First-principles data

CoMo4Ti (C2/m, monoclinic)
functional: PET-OMat-S (machine-learned potential)
average volume per atom: 15.0 Å³/atom

AlY3La4O12 (P-1, triclinic), -1.2% (100) biaxial strain
functional: DFT (r2SCAN)
lattice parameter a: 5.798 Å
b-axis length: 5.855 Å
lattice parameter c: 8.286 Å
crystallographic density Dx: 6.147 g/cm3
mean NN distance: 2.147 Å
shortest Al–X distance (X in the first shell): 1.964 Å

Cr3C2 (Cmcm, orthorhombic)
functional: SevenNet-l3i5 (machine-learned potential)
average volume per atom: 9.0 Å³/atom
experimental value: Cr3C2 (Pnma): volume = 8.98 Å³/atom (diffraction)

cubic perovskite NbSrO3 (Pm-3m, cubic), external pressure of 5 GPa
functional: optB86b-vdW
near-Fermi-level density of states (DOS, window half-width ≈ 0.2 eV): 0.241 states/eV per atom

Mn2FePtNi8 (Cm), -0.8% biaxial strain in the (100) plane
functional: DFT (r2SCAN)
near-Fermi-level density of states (DOS, window half-width ≈ 0.4 eV): 0.509 states/eV per atom
spin polarization ratio near the Fermi energy: -34.77 %
largest single-site spin moment (m_max): 3.669 μB
energy relative to the unstrained structure: 1.794 meV per atom
direction-averaged in-plane stress σip (positive for tension): -3.092 GPa

CuNi2Co3 (C2/m, monoclinic)
functional: DFT (PBEsol)
near-Fermi-level density of states (DOS, window half-width ≈ 0.2 eV): 1.001 states/eV per atom
spin polarization ratio near the Fermi energy: -67.67 %
largest single-site spin moment (m_max): 1.603 μB

CuAlS2 (P42/m), on the lattice of CuAlSe2
functional: DFT (PBEsol)
C13: -0.34 GPa
C33: 61.87 GPa
C44: 3.20 GPa
isotropic Poisson ratio (VRH): 0.144
speed of sound (longitudinal, polycrystalline): 2.377 km/s
speed of sound (shear waves, polycrystal): 1.534 km/s

Sr2Ti3O8 (C2/m)
functional: hybrid DFT (HSE06)
crystallographic density Dx: 4.301 g/cm3
mean NN distance: 2.002 Å
lattice parameter a: 11.73 Å
b-axis length: 6.127 Å
lattice parameter c: 5.111 Å
conventional-cell β: 110.1 °

NbTiSe4 (Cmmm)
functional: PET-MAD-S 1.6 (machine-learned potential)
remark: without LO-TO splitting
top zone-centre optical mode: 296 cm^-1

MoW3Se8 (P-6m2, hexagonal)
functional: r2SCAN+rVV10
remark: doubtful: it includes the strain energy of another functional's geometry
formation enthalpy: -0.64 eV/atom

WNI, 2D slab
functional: PBEsol+U
WF: 3.40 eV

Mg3Pb3SSe5 (P3m1, trigonal), under +4.5% shear between [0001] and [1-100]
functional: SevenNet-0 (machine-learned potential)
energy relative to the unstrained structure: 5.054 meV per atom
shear stress: 1.484 GPa

V2TiHfGe2 (Cmmm, orthorhombic)
functional: DFT (PBEsol)
near-Fermi-level density of states (DOS, window half-width ≈ 0.4 eV): 0.623 states/eV per atom
E − E(I4mm ordering): 1.765 meV per atom

Sn2Ag6Ca (P4/mmm, tetragonal)
functional: SevenNet-l3i5 (machine-learned potential)
remark: doubtful: it relaxed to a cell whose proportions differ from the given one's by over 8%
C44: 18.82 GPa
isotropic Poisson ratio (VRH): 0.389
speed of sound (longitudinal, polycrystalline): 3.173 km/s
speed of sound (shear waves, polycrystal): 1.351 km/s
θD from the mean sound velocity: 162.5 K

PbGe4SiN8 (I-4, tetragonal), uniaxially strained by +1.6% along [001]
functional: DFT (PBEsol)
average volume per atom: 12.0 Å³/atom

Al2TiTa2W3 (Pm, monoclinic)
functional: optPBE-vdW
average volume per atom: 16.4 Å³/atom